First-principles data

## alpha-chromia
HSE results
calculated E_gap: 4.55 eV
lab value: band gap 3.3 eV (crystalline)

## KFeSi2O6 (P1, No. 1)
r2SCAN+U results
maximum magnetic moment on an individual atom: 3.78 μ_B
magnetization: 0.00 T
energy advantage of parallel spin alignment over the best alternative arrangement: -121 meV per magnetic atom

## cesium tetrafluoroborate (I4_1/amd, No. 141)
r2SCAN+rVV10 results
calculated density: 3.24 g/cm³
cohesive energy per atom: 5.01 eV atom⁻¹
lab value: CsBF4 (barite type, Pnma): density 3.305 g/cm³

## ThMn2GaGe (P4/nmm, No. 129)
r²SCAN results
calculated density: 8.44 g/cm³
energy above the convex hull of competing phases: 15 meV/atom
cohesive energy per atom: 4.35 eV atom⁻¹
total density of states (TDOS) at EF: 0.49 per eV per atom

## MnReBr2Cl4 (C2, No. 5)
r2SCAN+U results
magnetic moment: 0.00 μ_B/atom

## K2MnCrO4 (I-4, No. 82)
r2SCAN+U results
magnetic moment: 0.38 μ_B/atom

## Ti2TaCo2Si3 (Cmcm, No. 63)
GGA-PBE results
calculated density: 7.27 g/cm³
cohesive energy per atom: 6.05 eV atom⁻¹
total density of states (TDOS) at EF: 0.70 per eV per atom

## Cs2KAuF6 (I4/mmm, No. 139)
r2SCAN+rVV10 results
volume: 20.0 Å³ per atom

## MoN (P-6m2)
r²SCAN results
G: 186.8 GPa
modulus of elasticity: 480 GPa
lab value: MoN (P63mc): shear modulus 190 GPa (ultrasonic sound velocities)

## LuW (Fd-3m, No. 227)
r²SCAN results
volume: 19.7 Å³ per atom

## LiDyS2 (R-3m, No. 166)
vdW-DF3-opt2 results
volume: 20.0 Å³ per atom

## sodium gadolinium sulfide (R-3m, No. 166)
r²SCAN results
G: 31.7 GPa
modulus of elasticity: 78 GPa

## Ba3O(CO4) (C2/c, No. 15)
r²SCAN results
formation energy: -2.54 eV atom⁻¹

## KIBr2 (Pnma, No. 62)
r2SCAN+rVV10 results
formation energy: -1.05 eV atom⁻¹

## aragonite-type lanthanum borate
HSE results
magnetic moment: 0.00 μ_B/atom

## Nb3Ni4Sb4 (P-43m, No. 215)
GGA-PBE results
calculated density: 7.81 g/cm³
energy above the convex hull of competing phases: 102 meV/atom
cohesive energy per atom: 4.80 eV atom⁻¹
total density of states (TDOS) at EF: 1.21 per eV per atom

## Na2NiO2 (Cmc21)
r2SCAN+rVV10 results
calculated density: 3.95 g/cm³
energy above the convex hull of competing phases: -60 meV/atom
cohesive energy per atom: 3.98 eV atom⁻¹

## Ba3Mo2O2(PO4)4 (P-1)
r2SCAN+U results
remark: the magnetic order is undecided
magnetic moment: 0.07 μ_B/atom

## hübnerite (manganese tungstate)
GGA-PBE results
volume: 11.6 Å³ per atom
lab value: volume 11.50 Å³/atom (diffraction)

## Au4In3Sn5 (P2_1, No. 4)
r²SCAN results
magnetic moment: 0.00 μ_B/atom

## Ruddlesden–Popper SrGd2Fe2O7 (P4_2/mnm, No. 136)
r2SCAN+U results
magnetic moment: 0.00 μ_B/atom

## barium orthothiophosphate (C2/c, No. 15)
r2SCAN+rVV10 results
volume: 25.5 Å³ per atom

## HgTaOF4 (P-1, No. 2)
r2SCAN+rVV10 results
calculated density: 7.32 g/cm³
energy above the convex hull of competing phases: 22 meV/atom
cohesive energy per atom: 5.04 eV atom⁻¹

## SbAsP2Se6 (Cm, No. 8)
vdW-DF-cx results
volume: 22.9 Å³ per atom

## LuBiO2I2 (P4mm, No. 99)
r2SCAN+rVV10 results
calculated density: 7.88 g/cm³
energy above the convex hull of competing phases: 62 meV/atom
cohesive energy per atom: 4.64 eV atom⁻¹

## LiMn4CrO6 (C2, No. 5)
r2SCAN+U results
maximum magnetic moment on an individual atom: 4.20 μ_B
magnetization: 0.29 T
energy advantage of parallel spin alignment over the best alternative arrangement: -52 meV per magnetic atom

## GaOI (Pca2_1, No. 29)
r2SCAN+D4 results
volume: 24.1 Å³ per atom

## Gd5Mo2O12 (C2/m)
r²SCAN results
calculated density: 7.48 g/cm³
cohesive energy per atom: 6.71 eV atom⁻¹

## Ni2GaOF5 (Pmn2_1, No. 31)
r2SCAN+U results
largest altermagnetic band splitting: 0.01 eV
mean altermagnetic spin-splitting energy ⟨ΔE⟩: 0.000 eV
E(lowest non-altermagnetic order) − E(lowest altermagnetic order): 0.0 meV per magnetic atom

## Ba2Bi2O2Se3 (C2/m, No. 12)
HSE results
calculated E_gap: 1.88 eV

## Hf2MnNi (Fm-3m, No. 225)
r²SCAN results
maximum magnetic moment on an individual atom: 0.65 μ_B
magnetization: 0.18 T
magnitude of the spin polarization at the Fermi level: 23 %
energy advantage of parallel spin alignment over the best alternative arrangement: 1 meV per magnetic atom

## Tl2O (R-3m)
r2SCAN+rVV10, from the elastic constants results
polycrystalline P-wave velocity VP: 2.13 km/s
polycrystalline shear wave velocity vs: 1.14 km/s
Debye temperature θD calculated from elastic constants: 132 K